- RbYO2 (R-3m, no. 166): r2SCAN meta-GGA calculated density 5.02 g cm⁻³, energy relative to the most stable decomposition products -115 meV per atom, E_coh per atom 5.59 eV atom⁻¹
- YRu (Pm-3m): DFT (PBEsol) logarithmic average phonon frequency ω_log 13.9 meV, product λ⟨ω²⟩ of EPC constant and mean square phonon frequency 63 meV²
- HgNbO3 (C2/m, no. 12): HSE06 hybrid DFT calculated direct gap Eg^dir 4.04 eV, calculated density 6.28 g cm⁻³, energy relative to the most stable decomposition products 20 meV per atom
- Ca3CoScO6 (R-3c, no. 167): r2SCAN meta-GGA volume 12 Å^3/atom
- Y2C2S (C2/m, no. 12): r2SCAN+rVV10 calculated density 4.63 g cm⁻³, energy relative to the most stable decomposition products 5 meV per atom, E_coh per atom 6.69 eV atom⁻¹, density of states at the Fermi level 0.25 per eV per atom
- KFeSeS (C2, no. 5): r2SCAN meta-GGA maximum local magnetic moment 3.27 μB, spontaneous magnetization 0.00 T, min(E_non-FM) − EFM -540 meV per magnetic atom
- Li3S2 (P2_1/c, no. 14), gap: HSE06, wavelength: 330, thickness: 500: r2SCAN with independent particles and HSE06's gap, at long wavelengths zero-frequency IPA refractive index n(0) 2.00, static birefringence Δn (IPA) 0.166
- ordered PtCd0.5Zn0.5 (P4/mmm, no. 123): r2SCAN meta-GGA formation energy per atom -0.5 eV atom⁻¹
- MoNiP8 (P-31c, no. 163): r2SCAN meta-GGA formation energy per atom -0.3 eV atom⁻¹
- β-NaFeO2-type magnesium tin nitride: r2SCAN, averaged at 300 K mean hole effective mass mh* 1.12 m_e
- K2PtTe2 (Immm, no. 71): r2SCAN+rVV10 lowest optical phonon frequency at Γ 48 cm-1, top of the phonon spectrum at Γ with the LO–TO correction applied 187 cm-1
- K2CdI2F2 (I4/mmm, no. 139): DFT-LDA dn_avg/dP 27.85 10⁻³ per GPa, maximum stress-optic constant C 18.02 per TPa, highest AO figure of merit for longitudinal acoustic waves 29.42 10⁻¹⁵ s³/kg
- monoclinic Li3InCl6 (C2/m): r2SCAN+rVV10 formation energy per atom -1.8 eV atom⁻¹
- NaPb3 (Pm-3m): r2SCAN meta-GGA volume 29 Å^3/atom [measured: volume 29.13 Å³/atom (diffraction)]
- KSnSb (R3m, no. 160): r2SCAN+rVV10, averaged at 300 K mean hole effective mass mh* 0.35 m_e
- PaO(IO4) (P212121): HSE06 hybrid DFT calculated band gap 4.3 eV
- La3Ga (Cmcm): DFT (PBE) transport spin polarization (negative if minority spins dominate) 0.0 %
- RbSrBi (Pnma): HSE06 hybrid DFT calculated band gap 1.3 eV
- Pb2Ge10Te11I2 (Cm, no. 8): r2SCAN+rVV10 area-normalized exfoliation energy 14.8 meV Å⁻²
- claudetite (arsenic(III) oxide): r2SCAN+D4 calculated density 4.23 g cm⁻³, energy relative to the most stable decomposition products -124 meV per atom [measured: density 4020 kg/m³, or 4.02 g/cm³ (monoclinic (claudetite II))]
- (11-21) PrPd2Al3 surface (P6/mmm, no. 191): r2SCAN meta-GGA specific surface energy 1.5 J m-2
- scheelite-type PWO: r2SCAN meta-GGA volume 15 Å^3/atom [measured: volume 14.87 Å³/atom (1 K, diffraction)]
- LiZr2RhIn2 (P4/mmm): DFT (PBEsol) volume 19 Å^3/atom
- MgBeS4 (P2_1, no. 4): r2SCAN meta-GGA magnetic moment per atom 0.0 μB per atom